crystal & space group & case & functional & calculated band gap [eV] & experiment \\
\hline
GeGa2O4 & Ama2, No. 40 & - & hybrid DFT (HSE06) & 4.7 & - \\
Na2ScMnSe4 & P2/m, No. 10 & - & PBEsol+SOC & 0.0 & - \\
Hf2CrN3 & Immm, No. 71 & -1.5% biaxial strain in the (001) plane & r2SCAN+rVV10 & 0.0 & - \\
YInOSe2 & P4/nmm & - & DFT (r2SCAN) & 1.2 & - \\
Mo2WRuCN & C2, No. 5 & - & DFT (r2SCAN) & 0.0 & - \\
Y2InCu3O6 & C2/m, No. 12 & at 8 GPa & DD-RSH-CAM+SOC & 4.3 & - \\
KAsF4 & C2, No. 5 & - & hybrid DFT (HSE06) & 6.3 & - \\
Sc2RhZn & Fm-3m, No. 225 & - & BLYP & 0.0 & - \\
Cs2K2ZnAs2 & R-3m, No. 166 & - & DFT (PBEsol) & 0.8 & - \\
YTaO4 & Pnc2, No. 30 & on the lattice of ScTaO4 & HISS & 6.0 & unstrained YTaO4 (P2/c): band gap 5.1 eV (powder, absorption edge and luminescence excitation) \\
B3N2As & P3m1 & at 4 GPa & DFT (r2SCAN) & 0.0 & - \\
AgAu2TlTiS4 & P-42m & - & hybrid DFT (HSE06) & 1.9 & - \\